First-principles data

formula	symmetry	case	method	remark	result	experiment
Al2In3P4Sb	No. 8	-	PET-OMAD-S (machine-learned potential)	-	K0 64 GPa	-
GeSbScSe2Te2	No. 119	-1.2% uniaxial strain along [001]	SevenNet-0 (machine-learned potential)	-	E_strain 1.102 meV per atom; stress along the uniaxial loading direction (positive for tension) -1.039 GPa	-
AlAs2Ga	No. 26	-	RPBE+D3	doubtful: it includes the strain energy of another functional's geometry	energy per atom referenced to the Cm atomic arrangement 0.618 meV per atom	-
AlCoNiTi	No. 47	-	MACE-MPA-0 (machine-learned potential)	doubtful: it relaxed to a cell whose proportions differ from the given one's by over 8%	lowest q = 0 optical phonon frequency ν_opt (minus sign if imaginary) 141.9 cm-1	-
Gd2O2Se (gadolinium oxyselenide)	No. 164	+0.75% uniaxial strain along [0001]	DFT (PBEsol)	-	mean atomic volume 17.6 Å^3/atom	unstrained Gd2O2Se (P-3m1): volume = 17.81 Å³/atom (diffraction)
MoO6Ta3	No. 146	-	SCAN	doubtful: it includes the strain energy of another functional's geometry	formation energy from the elements -2.16 eV atom⁻¹	-
Ge4Si3Sn	No. 215	+2% biaxial strain in the (001) plane, other dimensions held	DFT (PBEsol)	without LO-TO splitting	highest Γ-point phonon frequency 362 cm-1	-
BrCl5Na6	No. 65	-1.5% biaxial strain in the (010) plane, other dimensions held	rev-vdW-DF2	-	directional harmonic mean hole mass ⟨1/mh*⟩⁻¹ 1.292 m₀	-
MgHgZnTe3	C222	-	DFT (PBEsol)	-	formation energy from the elements -0.44 eV atom⁻¹	-
Cd2Cl6Zn	-	sheet, on the lattice of Mg2ZnCl6	HSE06@PBE	-	computed direct band gap 5.408 eV	-
O9TeW2	No. 65	-3.6% uniaxial strain along [100]	PET-OMat-S (machine-learned potential)	-	E_strain 22.29 meV per atom; stress along the uniaxial loading direction (positive for tension) -12.94 GPa	-
CoCuIn	No. 156	-1% biaxial strain in the (0001) plane	MACE-MPA-0 (machine-learned potential)	-	mean atomic volume 14.2 Å^3/atom	-
CuNiTi	No. 107	+2% uniaxial strain along [110]	vdW-DF2	-	density of states within about 0.2 eV of the Fermi energy 0.537 states/eV per atom; mean magnitude of the group velocity on the Fermi surface 3.302 10⁵ m/s; E_strain 3.744 meV per atom; stress along the uniaxial loading direction (positive for tension) 4.441 GPa	-
Cu2TeSe	P-6m2	-1% biaxial strain in the (0001) plane	revPBE	-	mean atomic volume 20.0 Å^3/atom	-
GeO8Si2Sn	No. 71	-2% uniaxial strain along [100]	PBE0@PBE	-	computed electronic band gap 5.42 eV	-
AlGaInN4Sc	No. 10	-	DFT (PBEsol)	doubtful	direction-averaged optical dielectric constant 8.724	-
FeGeO3	C2/c	-	DFT (LDA)	-	density of states within about 0.4 eV of the Fermi energy 0.178 states/eV per atom; degree of spin polarisation around EF -95.94 %; largest on-site spin moment 3.694 Bohr magnetons	-
rh-indium(III) oxide	-	-	mBJ	-	computed electronic band gap 2.88 eV	optical gap = 3.7 eV (corundum (α))
cubic BTO	No. 221	-	DFT (PBE)	-	lattice parameter along the a axis 4.029 Å; volumetric mass density 5.919 g/cm³; average nearest-neighbour interatomic distance 2.182 Å; distance from oxygen to the closest atom in its first coordination shell 2.015 Å; distance from oxygen to the furthest atom in its first coordination sphere 2.015 Å	a = 3.996 Å (cubic perovskite), density = 6.02 g/cm³ (cubic)
InGaSnO5	P2/m	-1.5% biaxial strain in the (001) plane	DFT (PBE)	-	computed electronic band gap 1.36 eV	-
Hf2Ir3Pt3B2	P4mm	-	MACE-MPA-0 (machine-learned potential)	-	mean atomic volume 15.4 Å^3/atom	-
NbO8Sc2Ta	No. 5	-	DFT (r2SCAN)	-	mean atomic volume 11.8 Å^3/atom	-
SbFeO2F2	C2/c	-	DFT (PBEsol)	-	magnetic moment per atom 0.00 μ_B/atom	-
Bi3SbTe6	Pm	+1.2% uniaxial strain along [100]	rev-vdW-DF2	-	computed direct band gap 0.159 eV	-
AlB2-type hafnium diboride	No. 191	-	DFT (PBE)	-	volumetric mass density 11.14 g/cm³; average nearest-neighbour interatomic distance 2.049 Å; lattice parameter along the a axis 3.143 Å; c lattice constant 3.487 Å; mean Hf-site bond distance (CN = 12) 2.517 Å	density = 11.2 g/cm³ (ceramic, bulk density), a = 3.14, c = 3.48 Å (powder)
Nb2AsP	Pc	+1% uniaxial strain along [010]	DFT (PBE)	-	lattice parameter along the a axis 4.822 Å; b 4.868 Å; c lattice constant 6.246 Å; volumetric mass density 7.161 g/cm³; average nearest-neighbour interatomic distance 2.566 Å; distance from phosphorus to the closest atom in its first coordination shell 2.558 Å	-
As2Ga4PSb	No. 160	-	PET-MAD-S 1.6 (machine-learned potential)	-	mean atomic volume 23.6 Å^3/atom	-
PbSe (lead selenide)	No. 63	-	revPBE	doubtful: it includes the strain energy of another functional's geometry	relative energy (rocksalt phase = 0) 52.12 meV per atom	-
Al2GaInO6	No. 187	-	DFT (PBEsol)	-	volumetric mass density 5.113 g/cm³; average nearest-neighbour interatomic distance 1.973 Å; lattice parameter along the a axis 3.250 Å; c lattice constant 11.88 Å; mean Al-site bond distance (CN = 6) 2.068 Å	-
Ge2SbScTe5	No. 8	-	DFT (r2SCAN)	-	mean atomic volume 30.9 Å^3/atom	-
Cd2SeTe	No. 99	-	rVV10	-	volumetric mass density 6.302 g/cm³; average nearest-neighbour interatomic distance 2.799 Å; lattice parameter along the a axis 4.065 Å; c lattice constant 6.880 Å; mean Cd-site bond distance (CN = 3) 2.899 Å	-
rock-salt KCl	Fm-3m	-	HSE06@PBE	-	computed electronic band gap 6.48 eV	band gap = 8.5 eV (NaCl type)